Simulation summary

Q: What does HSE give for MgZr3 intermetallic (space group I4/mmm) (+1.5% biaxial strain in the (001) plane, other dimensions held)?
A: The energy difference ΔE with respect to the unstrained lattice is 6.072 meV/atom and the average in-plane stress (tensile positive) is 2.780 GPa.

Q: What does GGA-PBEsol give for the gallium gold antimonide GaAu2Sb (space group R-3m)?
A: The θD from elastic constants is 159.1 K.

Q: What does r²SCAN give for yttrium hafnate pyrochlore?
A: The minimum optical phonon frequency ω_min at the Γ point (imaginary modes negative) is 48.36 cm^-1, the average high-frequency dielectric constant is 4.200, the direction-averaged n(0) is 2.049 and the Δn (ne − no) is 0.000.

Q: What does LDA give for Cs2Sn2Br5I (space group Amm2)?
A: The max. Γ phonon freq. (computed cell) is 152.9 cm^-1.

Task: estimate the r²SCAN result for In2Ga3P5 (space group I-4m2).
Answer: calculated electronic band gap 1.50 eV
Experimentally, Ga0.6In0.4P (alloy, F-43m) has a band gap of 1.85 eV (approximate; 30-35 nm film made by In ion implantation of GaP(111) and annealing).

Task: estimate the HSE result for cubic dimagnesium silicide (+2.4% uniaxial strain along [001]).
Answer: volume per atom 21.6 Å^3/atom
Measurements on unstrained Mg2Si (Fm-3m) find a volume of 21.22 Å³/atom (diffraction).

Task: estimate the r²SCAN result for the cesium thallium bromide Cs4TlBr5 (space group I4) (-0.5% biaxial strain in the (001) plane).
Answer: εs 7.3

Task: estimate the HISS result for the thallium scandium fluoride TlScF6 (space group R-3) (at 15 GPa).
Answer: volume per atom 11.9 Å^3/atom

Q: What does HSE give for LaAuMn2 intermetallic (space group R3m) (remark: not the ground state)?
A: The minimum optical phonon frequency ω_min at the Γ point (imaginary modes negative) is 86.47 cm^-1.

Task: estimate the BLYP result for YSb (yttrium monoantimonide) (space group P63/mmc) (remark: doubtful: it relaxed to a cell whose proportions differ from the given one's by over 8%).
Answer: calculated electronic band gap 0.00 eV

Q: What does LDA give for the lutetium indium gallium nitride Lu3InGaN5 (space group Imm2) (remark: doubtful: it includes the strain energy of another functional's geometry)?
A: The formation enthalpy is -1.32 eV atom⁻¹.

Q: What does LDA give for NiSiP (space group F-43m) (remark: without LO-TO splitting)?
A: The top zone-centre optical mode is 267 cm^-1.

Task: estimate the GW (G0W0 from HSE06) result for BeH2 (beryllium dihydride) (space group I-42d) (-3.6% uniaxial strain along [100]).
Answer: calculated electronic band gap 7.65 eV

Task: estimate the rVV10 result for SiP (space group C2/m) (+1.5% uniaxial strain along [010]).
Answer: minimum optical phonon frequency ω_min at the Γ point (imaginary modes negative) 95.34 cm^-1

Q: What does r²SCAN give for BaPbCl4 (space group P4/mmm)?
A: The lattice parameter along the a axis is 5.063 Å, the unit-cell edge length c is 7.193 Å, the D_calc is 4.380 g/cm³ and the mean distance to the closest neighbouring atom is 3.077 Å.

Task: estimate the PET-OMat-S (machine-learned potential) result for Ti3HfAl2C2 (space group P3m1).
Answer: second-order elastic constant C44 96.71 GPa, VRH Poisson's ratio 0.194, longitudinal sound speed in the polycrystalline material 6.916 km s⁻¹, transverse sound velocity vt of the polycrystalline aggregate 4.260 km s⁻¹ and θD from elastic constants 571.1 K